According to r²SCAN, MAX-phase Ti3AuC2 has a shear modulus of elasticity of 93.3 GPa, an elastic modulus of 240 GPa, a Poisson's ratio of 0.29, a mass density of 7.98 g/cm3, a bulk modulus under hydrostatic loading of 189 GPa and a universal anisotropy index A^U of 0.59.

At the r²SCAN level, Ni2AuSn4 (R-3m) shows a shear modulus of elasticity of 42.9 GPa, an elastic modulus of 113 GPa, a Poisson's ratio of 0.31, a mass density of 9.51 g/cm3, a bulk modulus under hydrostatic loading of 101 GPa and a universal anisotropy index A^U of 0.37.

At the r²SCAN level, cubic PdSe2 shows a shear modulus of elasticity of 13.7 GPa, an elastic modulus of 39.2 GPa, a Poisson's ratio of 0.43, a mass density of 7.24 g/cm3, a bulk modulus under hydrostatic loading of 91.1 GPa and a universal anisotropy index A^U of 5.1. When PdSe2 (distorted pyrite-type orthorhombic, Pbca) is measured, the density is 6.77 g/cm³.

According to r2SCAN+U, monoclinic Ti2VO5 (C2/c) has a shear modulus of elasticity of 85.6 GPa, an elastic modulus of 223 GPa, a Poisson's ratio of 0.30, a mass density of 4.40 g/cm3, a bulk modulus under hydrostatic loading of 188 GPa and a universal anisotropy index A^U of 0.14.

According to r²SCAN, tetragonal Y2Pd3CuGa4 (P-4m2) has a shear modulus of elasticity of 13.5 GPa, an elastic modulus of 38.8 GPa, a Poisson's ratio of 0.44, a mass density of 7.72 g/cm3, a bulk modulus under hydrostatic loading of 105 GPa and a universal anisotropy index A^U of 15.

According to r²SCAN, orthorhombic ordered Mg0.5Zn0.5 (Cmcm) has a shear modulus of elasticity of 34.4 GPa, an elastic modulus of 86.1 GPa, a Poisson's ratio of 0.25, a mass density of 4.20 g/cm3, a bulk modulus under hydrostatic loading of 55.6 GPa and a universal anisotropy index A^U of 0.97.

According to r²SCAN, orthorhombic CaV2O6 (C222) has a shear modulus of elasticity of 20.9 GPa, an elastic modulus of 55.3 GPa, a Poisson's ratio of 0.32, a mass density of 3.22 g/cm3, a bulk modulus under hydrostatic loading of 49.9 GPa and a universal anisotropy index A^U of 0.98. As measured, CaV2O6 (C2/m) has a bulk modulus of 49.1 GPa (powder, high-pressure synchrotron X-ray diffraction).

At the r²SCAN level, orthorhombic perovskite CaRuO3 shows a shear modulus of elasticity of 82.6 GPa, an elastic modulus of 217 GPa, a Poisson's ratio of 0.31, a mass density of 5.54 g/cm3, a bulk modulus under hydrostatic loading of 193 GPa and a universal anisotropy index A^U of 0.48.

At the r²SCAN level, tetragonal Y2Cu4AgGa3 (P-4m2) shows a shear modulus of elasticity of 27.5 GPa, an elastic modulus of 75.7 GPa, a Poisson's ratio of 0.38, a mass density of 7.22 g/cm3, a bulk modulus under hydrostatic loading of 101 GPa and a universal anisotropy index A^U of 0.67.

According to r2SCAN+rVV10, monoclinic ordered Ba0.25Sr0.75ZrSe3 (Pm) has a shear modulus of elasticity of 29.3 GPa, an elastic modulus of 74.1 GPa, a Poisson's ratio of 0.26, a mass density of 5.44 g/cm3, a bulk modulus under hydrostatic loading of 51.3 GPa and a universal anisotropy index A^U of 0.67.

At the r2SCAN+rVV10 level, orthorhombic Rb2AgNbSe4 (Fddd) shows a shear modulus of elasticity of 8.9 GPa, an elastic modulus of 23.2 GPa, a Poisson's ratio of 0.30, a mass density of 4.52 g/cm3, a bulk modulus under hydrostatic loading of 18.4 GPa and a universal anisotropy index A^U of 1.7.

At the r2SCAN+rVV10 level, rhombohedral Hf2PSe2 (R-3m) shows a shear modulus of elasticity of 33.1 GPa, an elastic modulus of 81.6 GPa, a Poisson's ratio of 0.23, a mass density of 8.28 g/cm3, a bulk modulus under hydrostatic loading of 43.4 GPa and a universal anisotropy index A^U of 3.0.

According to r²SCAN, hexagonal YAuAl (P-62m) has a shear modulus of elasticity of 46.5 GPa, an elastic modulus of 121 GPa, a Poisson's ratio of 0.30, a mass density of 8.32 g/cm3, a bulk modulus under hydrostatic loading of 101 GPa and a universal anisotropy index A^U of 0.80.

According to r²SCAN, orthorhombic WMoIrPt (Pmmm) has a shear modulus of elasticity of 189 GPa, an elastic modulus of 477 GPa, a Poisson's ratio of 0.26, a mass density of 18.5 g/cm3, a bulk modulus under hydrostatic loading of 329 GPa and a universal anisotropy index A^U of 0.84.

According to r²SCAN, V3CrIn2C2 (P3m1) has a shear modulus of elasticity of 98.3 GPa, an elastic modulus of 240 GPa, a Poisson's ratio of 0.22, a mass density of 7.10 g/cm3, a bulk modulus under hydrostatic loading of 143 GPa and a universal anisotropy index A^U of 0.06.

According to r²SCAN, tetragonal Pd4Se (P-421c) has a shear modulus of elasticity of 38.8 GPa, an elastic modulus of 107 GPa, a Poisson's ratio of 0.38, a mass density of 10.6 g/cm3, a bulk modulus under hydrostatic loading of 149 GPa and a universal anisotropy index A^U of 0.16. In the lab, it shows a density of 10.74 g/cm³ (pycnometry).

According to r²SCAN, tetragonal Ca4Al6O12(SO4) (I-4) has a shear modulus of elasticity of 34.3 GPa, an elastic modulus of 89.5 GPa, a Poisson's ratio of 0.30, a mass density of 2.55 g/cm3, a bulk modulus under hydrostatic loading of 76.3 GPa and a universal anisotropy index A^U of 0.45. When Ca4Al6O12(SO4) (ye'elimite, I4132) is measured, the density is 2.61 g/cm³ (measured specific gravity).

According to r2SCAN+rVV10, monoclinic La6SiSb2S3 (C2/m) has a shear modulus of elasticity of 38.8 GPa, an elastic modulus of 97.7 GPa, a Poisson's ratio of 0.26, a mass density of 5.67 g/cm3, a bulk modulus under hydrostatic loading of 68.1 GPa and a universal anisotropy index A^U of 1.3.

According to r2SCAN+rVV10, monoclinic KSeCN (P21/c) has a shear modulus of elasticity of 6.1 GPa, an elastic modulus of 15.8 GPa, a Poisson's ratio of 0.31, a mass density of 2.57 g/cm3, a bulk modulus under hydrostatic loading of 12.9 GPa and a universal anisotropy index A^U of 4.8. Experimentally, it has a density of 2.347 g/cm³.

According to r²SCAN, orthorhombic VCoRuRh (Pmmm) has a shear modulus of elasticity of 128 GPa, an elastic modulus of 329 GPa, a Poisson's ratio of 0.28, a mass density of 10.3 g/cm3, a bulk modulus under hydrostatic loading of 249 GPa and a universal anisotropy index A^U of 1.1.

According to r²SCAN, ferroelectric RbH2PO4 has a shear modulus of elasticity of 13.5 GPa, an elastic modulus of 34.7 GPa, a Poisson's ratio of 0.29, a mass density of 2.85 g/cm3, a bulk modulus under hydrostatic loading of 27.1 GPa and a universal anisotropy index A^U of 3.9. When RbH2PO4 (tetragonal, I-42d) is measured, the density is 2.8 g/cm³ (single crystal, 298 K).

According to r2SCAN+U, triclinic MgCoP2O7 (P-1) has a shear modulus of elasticity of 59.5 GPa, an elastic modulus of 153 GPa, a Poisson's ratio of 0.28, a mass density of 3.57 g/cm3, a bulk modulus under hydrostatic loading of 112 GPa and a universal anisotropy index A^U of 0.86.

According to r²SCAN, langasite-type Ba3Ga3TaSi2O14 has a shear modulus of elasticity of 49.0 GPa, an elastic modulus of 126 GPa, a Poisson's ratio of 0.29, a mass density of 5.48 g/cm3, a bulk modulus under hydrostatic loading of 101 GPa and a universal anisotropy index A^U of 0.15.

At the r2SCAN+rVV10 level, triclinic NaClO4·2H2O (P-1) shows a shear modulus of elasticity of 5.6 GPa, an elastic modulus of 15.3 GPa, a Poisson's ratio of 0.37, a mass density of 2.05 g/cm3, a bulk modulus under hydrostatic loading of 17.7 GPa and a universal anisotropy index A^U of 3.0.

At the r²SCAN level, hexagonal ScNi5 (P6/mmm) shows a shear modulus of elasticity of 85.6 GPa, an elastic modulus of 221 GPa, a Poisson's ratio of 0.29, a mass density of 7.50 g/cm3, a bulk modulus under hydrostatic loading of 177 GPa and a universal anisotropy index A^U of 0.15.

According to r2SCAN+rVV10, 1T-TiS2 has a shear modulus of elasticity of 30.9 GPa, an elastic modulus of 74.5 GPa, a Poisson's ratio of 0.21, a mass density of 3.22 g/cm3, a bulk modulus under hydrostatic loading of 33.4 GPa and a universal anisotropy index A^U of 3.8. When it is measured, the density is 3.22 g/cm³ (293 K) and the bulk modulus is 45.9 GPa.

At the r²SCAN level, hexagonal Sc2Ni3Al (P63/mmc) shows a shear modulus of elasticity of 64.7 GPa, an elastic modulus of 168 GPa, a Poisson's ratio of 0.30, a mass density of 5.69 g/cm3, a bulk modulus under hydrostatic loading of 137 GPa and a universal anisotropy index A^U of 0.95.

At the r²SCAN level, orthorhombic Nb (Cccm) shows a shear modulus of elasticity of 25.4 GPa, an elastic modulus of 72.7 GPa, a Poisson's ratio of 0.43, a mass density of 8.34 g/cm3, a bulk modulus under hydrostatic loading of 170 GPa and a universal anisotropy index A^U of 1.2. When Nb (Im-3m) is measured, the shear modulus is 36.94 GPa (298 K) and the Poisson's ratio is 0.38. When Nb (bc cubic, Im-3m) is measured, the density is 8.57 g/cm³ (293 K). When Nb (bcc, Im-3m) is measured, the Young's modulus is 103 GPa (298 K) and the bulk modulus is 171.8 GPa (298 K, derived from single-crystal elastic constants).

At the r2SCAN+rVV10 level, monoclinic C6H9N3O5S (Cc) shows a shear modulus of elasticity of 5.3 GPa, an elastic modulus of 14.7 GPa, a Poisson's ratio of 0.39, a mass density of 1.69 g/cm3, a bulk modulus under hydrostatic loading of 20.4 GPa and a universal anisotropy index A^U of 1.3.

At the r2SCAN+rVV10 level, orthorhombic Ba2GeTe4 (Ama2) shows a shear modulus of elasticity of 11.8 GPa, an elastic modulus of 30.2 GPa, a Poisson's ratio of 0.28, a mass density of 5.26 g/cm3, a bulk modulus under hydrostatic loading of 22.3 GPa and a universal anisotropy index A^U of 0.18.

At the r²SCAN level, rhombohedral Y4Pd2Zn (R-3m) shows a shear modulus of elasticity of 24.4 GPa, an elastic modulus of 65.6 GPa, a Poisson's ratio of 0.34, a mass density of 6.19 g/cm3, a bulk modulus under hydrostatic loading of 70.0 GPa and a universal anisotropy index A^U of 0.81.

At the r²SCAN level, monoclinic ordered Ba2.5Ca0.5Au2 (C2/m) shows a shear modulus of elasticity of 8.8 GPa, an elastic modulus of 22.9 GPa, a Poisson's ratio of 0.31, a mass density of 6.03 g/cm3, a bulk modulus under hydrostatic loading of 19.4 GPa and a universal anisotropy index A^U of 0.58.